cubic K2SnBr6 by PET-MAD-S 1.6 (machine-learned potential) -> energy of formation -1.48 eV per atom [measured: K2SnBr6 (P21/c): formation enthalpy -1214 kJ/mol (at 298 K, by solution calorimetry)]
Al4NSb3 in P-4m2 by DFT-PBEsol -> volume 22.7 Å³ per atom